formula	method	unit-cell parameter a [Å]	density [g/cm^3]	avg. NN distance r$_{NN}$ [Å]	lab value
cubic double perovskite strontium aluminum niobate	HSE06	7.772	5.533	2.087	a = 7.779 Å (295 K, X-ray powder diffraction)